Simulation summary

monoclinic Ge5Sn2C5 (#6) was studied in r2SCAN meta-GGA, where its mean nearest-neighbour (NN) separation for tin equals 2.273 Å.

Within PBE+D3(BJ), Se3S5 (Cm) is found to have a mean nearest-neighbour (NN) separation for selenium of 2.240 Å and a mean nearest-neighbour (NN) separation for sulfur of 2.174 Å.

Within DFT (PBE), the (101) facet of tetragonal ordered Mg2Si0.5Ge0.5 (#123) (t_film = 10.9 Å) is found to have an ionization potential (IP) of 3.32 eV.

A 2D sheet of rhombohedral SnBiSbTe4 (#160) (1 ML) was studied in DFT-LDA (remark: doubtful: it includes the strain energy of another functional's geometry), where its ΔEf equals -0.13 eV atom⁻¹.

Within LAK, Sb_S (next to 3 Mo) in trigonal TiMoS2Te2 (#156) (on 1 of 8 sublattice sites) (remark: doubtful: it includes the strain energy of another functional's geometry) is found to have a substitutional energy of 1.90 eV.

Within MEAM (force field), cubic Co (cobalt) (#225) is found to have a B0 of 195 GPa. As measured, it has a bulk modulus of 182 GPa (300 K).

Within DFT-LDA, neutral V_Sn (site 2 of 2) in trigonal ordered Sn0.25Ge0.75 (#156) (32-atom host supercell) is found to have an average outward displacement of the defect's nearest neighbors of -0.550 Å and a max. displacement of host atoms of 0.599 Å.

Within DFT (PBE), neutral V_La in orthorhombic LaScAl2O6 (#44) (40-atom host supercell) is found to have a net spin magnetic moment per cell of 2.982 μB and a max. atomic spin moment ms of 0.591 μB.

Within DFT (PBEsol), neutral V_N (site 8 of 8) in monoclinic ordered Ge0.5Si2.5N4 (#6) (28-atom host supercell) (remark: doubtful) is found to have a net spin magnetic moment per cell of 0.499 μB and a max. atomic spin moment ms of 0.074 μB.

triclinic SnSi2S5O (#1) was studied in PBE+D3 (remark: doubtful), where its conduction-band effective mass equals 1.61 m_e.

Within DFT (PBEsol), a film, in (11-20) orientation, of LiGaSe2 (lithium gallium selenide) (~8 Å thick, indexed on the ordered crystal's axes) is found to have a computed minimum direct band gap of 1.293 eV.

Within DFT (PBEsol), the (110) facet of cubic PdFe3 (#225) (t_film = 4.1 Å) is found to have a γ_surf of 2.10 J/m^2.

Within rigid-ion Morse (force field), the (001) facet of cubic MgO (magnesium oxide) (#225) (t_film = 10.6 Å) is found to have a γ_surf of 1.11 J/m^2. In experiments on it, the surface energy is 1.15 J/m² (single crystal, (001) face, 298 K, in air, cleavage).

The (111) facet of fluorite-type cobalt disilicide (t_film = 6.1 Å) was studied in DFT (PBE), where its work function equals 5.14 eV. In the lab, CoSi2 (Fm-3m) shows a work function of 4.4 eV (approximate mid-value of reported values).

Within MS2, the (11-20) surface of Sn2SSe (R-3m) (6.2 Å film) is found to have a computed bandgap energy of 0.00 eV.

Within DFT (PBEsol), orthorhombic ordered Hf0.5Zr0.25Ti0.25N (#47) is found to have a density of states within about 0.4 eV of the Fermi energy of 0.353 states/eV per atom.